First-principles data

Formula	Symmetry	Case	Method	Remark	Result	measured
KLaGeS4	P2_1	Va_La^0, simulation box of 28 atoms	HSE06	-	calculated maximum gap around the Fermi energy 2.936 eV; calculated highest occupied to lowest unoccupied eigenvalue gap 0.000 eV; total magnetization of the cell 1 Bohr magnetons; largest local spin magnetic moment μ_spin 0.134 Bohr magnetons	undoped KLaGeS4 (monoclinic, P21): band gap 3.4 eV
PdF4	Fdd2	-	PBEsol	-	calculated maximum gap around the Fermi energy 0.831 eV; calculated highest occupied to lowest unoccupied eigenvalue gap 0.831 eV	-
Ti3SiO8	Pm	-	HSE06	-	calculated maximum gap around the Fermi energy 4.308 eV; calculated highest occupied to lowest unoccupied eigenvalue gap 4.308 eV	-
AgZn3InS5	P1	Mg_Zn (site 1 of 6), 1 of 12 replaced	mBEEF	-	calculated maximum gap around the Fermi energy 1.976 eV; calculated highest occupied to lowest unoccupied eigenvalue gap 1.976 eV	-
In4Ga3P7	R3m	As_P (site 7 of 7), 1 of 21 replaced	HSE06	-	calculated maximum gap around the Fermi energy 1.344 eV; calculated highest occupied to lowest unoccupied eigenvalue gap 1.344 eV	-
ordered GaTe0.375S0.625	P1	Br_S (site 4 of 5), 1 of 10 replaced	vdW-DF	-	calculated maximum gap around the Fermi energy 0.609 eV; calculated highest occupied to lowest unoccupied eigenvalue gap 0.000 eV	-
HgGeF6	R-3	neutral Li interstitial, 32-atom cell	r²SCAN	-	calculated maximum gap around the Fermi energy 3.200 eV; calculated highest occupied to lowest unoccupied eigenvalue gap 0.000 eV	-
Li2B4O7	I4_1cd	F_O (site 3 of 4), 1 of 28 replaced	PBEsol	-	calculated maximum gap around the Fermi energy 3.322 eV; calculated highest occupied to lowest unoccupied eigenvalue gap 1.454 eV	undoped Li2B4O7 (I41cd): optical gap 7.3 eV (absorption edge)
ordered CdS0.5Se0.5	R3m	Se_S^0 (site 1 of 4), simulation box of 48 atoms	r²SCAN	-	calculated maximum gap around the Fermi energy 1.077 eV; calculated highest occupied to lowest unoccupied eigenvalue gap 1.077 eV	-
CsO3Cl	R3m	Se_Cl, 1 of 7 replaced	PBEsol	-	calculated maximum gap around the Fermi energy 4.325 eV; calculated highest occupied to lowest unoccupied eigenvalue gap 0.630 eV	-
TaIrCoAl	R3m	Co_Ir^0, simulation box of 32 atoms	HSE06	-	calculated maximum gap around the Fermi energy 0.637 eV; calculated highest occupied to lowest unoccupied eigenvalue gap 0.637 eV; total magnetization of the cell 0.000 Bohr magnetons; largest local spin magnetic moment μ_spin 1.898 Bohr magnetons	-
FeWO4Cl	P4/nmm	neutral Cl interstitial, 28-atom cell	HSE06	not the ground state	calculated maximum gap around the Fermi energy 1.120 eV; calculated highest occupied to lowest unoccupied eigenvalue gap 1.069 eV; total magnetization of the cell 19 Bohr magnetons; largest local spin magnetic moment μ_spin 4.106 Bohr magnetons	-
delafossite AgAlO2	R-3m	Ta_Ag, 1 of 7 replaced	HISS	doubtful	calculated maximum gap around the Fermi energy 1.306 eV	undoped AgAlO2 (R-3m): optical gap 3.6 eV (powder, diffuse reflectance)
ordered Cd0.5Hg0.5Te	P3m1	-	HSE06	-	calculated maximum gap around the Fermi energy 0.654 eV; calculated highest occupied to lowest unoccupied eigenvalue gap 0.654 eV	-
Cs3GeF7	P4/mbm	Sb_Ge, 1 of 4 replaced	HSE06	-	calculated maximum gap around the Fermi energy 2.636 eV; calculated highest occupied to lowest unoccupied eigenvalue gap 1.693 eV; total magnetization of the cell 1 Bohr magnetons; largest local spin magnetic moment μ_spin 0.231 Bohr magnetons	-
Gd3AlO6	Cmc2_1	Cu_i^0, simulation box of 40 atoms	HSE06	-	calculated maximum gap around the Fermi energy 3.035 eV; calculated highest occupied to lowest unoccupied eigenvalue gap 0.993 eV; largest local spin magnetic moment μ_spin 6.924 Bohr magnetons	-